LDA predicts that rhombohedral Ti2CN (11-20) in R-3m (d_slab = 7.5 Å) has a calculated band gap Eg of 0.00 eV.
optB86b-vdW predicts that the (11-20) surface of GaAlN2 in R3m (9.4 Å film) has a calculated band gap Eg of 2.02 eV.
rVV10 predicts that a sheet of trigonal MoSeTe in P3m1 (1 ML) has a calculated band gap Eg of 1.33 eV.
GGA-PBE predicts that trigonal PtBi2 (10-10) in P31m (d_slab = 11.6 Å) has a calculated band gap Eg of 0.00 eV. Measurements on bulk PtBi2 (trigonal layered, P31m) find a band gap of 0 eV (metallic, no gap).
r²SCAN gives rock-salt NaF a calculated band gap Eg of 7.28 eV. As measured, NaF (Fm-3m) has a band gap of 11.5 eV (approximate value).
LDA gives a (110) slab of cubic diamond (C) (d_slab = 6.3 Å, hydrogen termination) a calculated band gap Eg of 3.05 eV. Experimentally, bulk C (diamond, Fd-3m) has a band gap of 5.5 eV.
GGA-PBEsol predicts that trigonal HfZr2N3 (10-10) in P-3m1 (d_slab = 5.6 Å) has a calculated band gap Eg of 0.00 eV.
HSE06@PBE gives the (100) surface of GeSi3 in Pmn21 (11.6 Å film, hydrogen-capped) a calculated band gap Eg of 1.57 eV.
r2SCAN+rVV10 gives orthorhombic CuIn4 in Ccce a calculated band gap Eg of 0.00 eV.
r²SCAN predicts that rock-salt ZrC (001) (d_slab = 9.4 Å) has a calculated band gap Eg of 0.00 eV.
LDA gives a sheet of monoclinic W2SSe3 in C2/m (2 layers thick) a calculated band gap Eg of 1.37 eV.
GGA-PBE gives orthorhombic Mg3AsBi in Pmm2 a calculated band gap Eg of 0.00 eV.
LDA predicts that a (11-20) film of Ta2C (about 8 Å thick) has a calculated band gap Eg of 0.00 eV.
HSE06@PBE gives orthorhombic CsRbO2 (100) in Imm2 (d_slab = 6.3 Å) a calculated band gap Eg of 2.11 eV.
HSE06+D3(BJ) predicts that triclinic AlIn3Ga2As6 in P1 has a calculated band gap Eg of 1.08 eV.
TPSS predicts that vacancy-ordered double perovskite Cs2SnI6 (remark: doubtful: so small a gap may close between the k-points) has a calculated band gap Eg of 0.06 eV.
PW91 predicts that orthorhombic YScInN3 (010) in Imm2 (d_slab = 4.7 Å) has a calculated band gap Eg of 1.46 eV.
optB88-vdW predicts that a sheet of In3Se2S in Cm (1 layer) has a calculated band gap Eg of 1.75 eV.
HSE06 gives rhombohedral Al2NP (11-20) in R3m (d_slab = 6.9 Å) a calculated band gap Eg of 2.23 eV.
GGA-PBE predicts that a (001) film of TiAl4 (~10 Å slab cut parallel to {310} of the cubic parent structure, with Ga occupying the outermost Al sites) has a calculated band gap Eg of 0.00 eV.
HSE06@PBE gives GaAlO3 in R3c a calculated band gap Eg of 5.31 eV. In the lab, GaAlO3 (alloy, R-3c) shows a band gap of 6.45 eV (film, XPS energy-loss onset).
HSE06 predicts that tetragonal Sr2HfSnO6 (100) in I4/m (d_slab = 8.7 Å) has a calculated band gap Eg of 3.95 eV.
B3LYP gives hexagonal Li2SO in P6_3mc a calculated band gap Eg of 1.75 eV.
LDA predicts that 1T-HfSe2 has a calculated band gap Eg of 0.21 eV. In experiments on it, the band gap is 1.13 eV.